Computed values

Fe2P-type Mn2P (P-62m); r2SCAN; cell volume per atom: 12.4 Å³ per atom; vs experimental value: volume 12.26 Å³/atom (diffraction)
LuZrRhZn (P4/nmm); r2SCAN; cell volume per atom: 19.1 Å³ per atom
Rb3BiF6 (P-31c); r2SCAN; cell volume per atom: 24.4 Å³ per atom
LiAs3Se5 (P-1); r2SCAN; cell volume per atom: 25.2 Å³ per atom
NiBi2 (Fm-3m); r2SCAN+rVV10; cell volume per atom: 23.8 Å³ per atom
Be3P4O13 (P1); r2SCAN; cell volume per atom: 12.1 Å³ per atom
RbInH4 (I4_1/a); r2SCAN; cell volume per atom: 18.6 Å³ per atom
Au2O(PO4) (P-1); r2SCAN+rVV10; cell volume per atom: 15.8 Å³ per atom